1. Bi2TmO4I (No. 123): HSE06 (remark: 4f levels left out) calculated minimum direct energy gap 2.85 eV
2. MoK2Cl6 (No. 139): r²SCAN+U+rVV10 largest atomic magnetic moment 1.42 μB, μ_0M_s 0.00 T, E(lowest non-FM order) − E(FM) -6 meV per magnetic atom
3. Rb3NaHf2S6 (C2/m): r²SCAN average volume per atom 25 Å3/atom
4. Ba2BO6N (No. 31): r²SCAN magnetization M 0.0 μB/atom
5. Pb2BrF3 (No. 164): PBE calculated band gap E_g 3.9 eV
6. Tl2RbSbF6 (No. 1): r²SCAN+rVV10 density ρ 6.14 g/cm³, formation energy with respect to competing phases 45 meV per atom, crystal binding energy relative to isolated atoms 3.75 eV/atom
7. YF3 (No. 194): optB86b-vdW average volume per atom 14 Å3/atom [experiment: YF3 (Pnma): volume 11.96 Å³/atom (diffraction)]
8. Ca2Rb3Br6F (No. 139): r²SCAN+rVV10 rigidity modulus 9 GPa, Young modulus 24 GPa
9. LiPF6 (No. 148): HSE06 calculated band gap E_g 10.8 eV
10. YNa3Br6 (No. 14): r²SCAN rigidity modulus 9 GPa, Young modulus 23 GPa
11. GdLiSiTe4 (No. 62): r²SCAN (remark: the magnetic order is undecided) largest atomic magnetic moment 7.03 μB, μ_0M_s 0.00 T, E(lowest non-FM order) − E(FM) -1 meV per magnetic atom
12. Li11Sm2Ir3 (P4/mmm): r²SCAN (remark: 4f moments left out) magnetization M 0.0 μB/atom
13. Fe2CoAs (P4/mmm): r²SCAN magnetization M 1.9 μB/atom
14. olivine-type SnMg2S4: r²SCANh formation energy per atom -1.2 eV/atom
15. Fe4MnLi3O8 (No. 1): r²SCAN largest atomic magnetic moment 3.62 μB, μ_0M_s 0.26 T, E(lowest non-FM order) − E(FM) -288 meV per magnetic atom
16. LuO2H (No. 166): r²SCANh formation energy per atom -2.8 eV/atom
17. CsCl-type HgLi: PBE density ρ 9.25 g/cm³, formation energy with respect to competing phases -107 meV per atom, crystal binding energy relative to isolated atoms 1.28 eV/atom, Fermi-level density of states 0.32 per eV per atom
18. IrOs2Nb (No. 123): r²SCAN formation energy per atom -0.3 eV/atom
19. NSF (P1): r²SCAN+D4 formation energy with respect to competing phases 274 meV per atom
20. Ra2TiPoO6 (Imm2): r²SCAN ε_elec from r2SCAN 5.31
21. HfTlCsO3 (No. 63): an optimally tuned hybrid (PBE-based, with a spin-orbit correction) min. direct gap minus E_g (optimally tuned hybrid DFT) 0.04 eV
22. BeHF (No. 81): r²SCAN+rVV10 density ρ 1.68 g/cm³, formation energy with respect to competing phases 32 meV per atom, crystal binding energy relative to isolated atoms 4.15 eV/atom
23. Dy4Ba3O9 (No. 155): r²SCAN formation energy per atom -3.5 eV/atom
24. KCu2NbSe4 (Ama2): PBE calculated minimum direct energy gap 1.45 eV
25. Th2LaPS4 (No. 33): r²SCAN+rVV10 density ρ 6.65 g/cm³, crystal binding energy relative to isolated atoms 6.30 eV/atom
26. MnAl2SiO6 (C2): r²SCAN+U largest atomic magnetic moment 4.18 μB, E(lowest non-FM order) − E(FM) -35.9 meV per magnetic atom
27. Pu2C3-type Ce2C3: PBE calculated band gap E_g 0.0 eV [experiment: band gap 0 eV (Pu2C3 type, metallic, no gap)]
28. SnCrRb2Cl6 (No. 139): r²SCAN+U+rVV10 density ρ 3.21 g/cm³, Fermi-level density of states 0.047 per eV per atom
29. ZrYbF6 (No. 225): r²SCAN calculated band gap E_g 0.5 eV
30. FeSr2N2 (No. 139): r²SCAN average volume per atom 19 Å3/atom
31. Li3Mg2OsO6 (C2/m): r²SCAN density ρ 5.34 g/cm³, formation energy with respect to competing phases -13 meV per atom, crystal binding energy relative to isolated atoms 4.98 eV/atom
32. CsLiMoO4 (F-43m): r²SCAN0 calculated band gap E_g 7.2 eV [experiment: optical gap 4.2 eV (single crystal, optical absorption edge)]